| crystal | symmetry | case | method | volume per atom [Å^3/atom] | lab value |
|---|---|---|---|---|---|
| ZrHf2Ge3Sb2Te | P4/nmm, no. 129 | - | r²SCAN+rVV10 | 21.2 | - |
| Bi3Sr7LiTe3 | R3, no. 146 | - | r²SCAN+rVV10 | 35.3 | - |
| TaLu3O7 | C2221, no. 20 | NM calculation | r²SCANh | 12.7 | - |
| GaLiO2 | I-42d, no. 122 | - | HSE06 hybrid DFT | 10.8 | GaLiO2 (Pna21): volume = 10.75 Å³/atom (diffraction) |
| Ni20Mo3B6 | Fm-3m, no. 225 | - | r2SCAN meta-GGA | 9.8 | - |
| Ta9TlGaTe4 | P4/mmm | - | r2SCAN meta-GGA | 22.7 | - |
| Sn15MoGe16Si31As | P1, no. 1 | - | r2SCAN meta-GGA | 24.0 | - |
| Na2P | P-6m2, no. 187 | - | r2SCAN meta-GGA | 23.8 | - |
| Hf11Sc3C13 | R-3m, no. 166 | - | r2SCAN meta-GGA | 13.0 | - |
| MgCu32Sr15O32 | C2, no. 5 | - | B3LYP | 15.5 | - |
| Bi3SbTe6 | P21/m, no. 11 | - | r²SCAN+rVV10 | 35.6 | - |
| Ca3Sn2Sb2Te2 | P-3m1 | - | r²SCAN+rVV10 | 31.1 | - |
| Ni2Zr25Br48 | R3m | - | r²SCAN+rVV10 | 24.7 | - |
| SnTl4S3 | P4/ncc, no. 130 | - | r2SCAN meta-GGA | 28.6 | volume = 27.26 Å³/atom (diffraction) |
| In2CdGeN4 | Pmn21, no. 31 | - | r²SCAN+rVV10 | 14.2 | - |
| Mg15Ti16RuO48 | R3 | - | r2SCAN meta-GGA | 10.2 | - |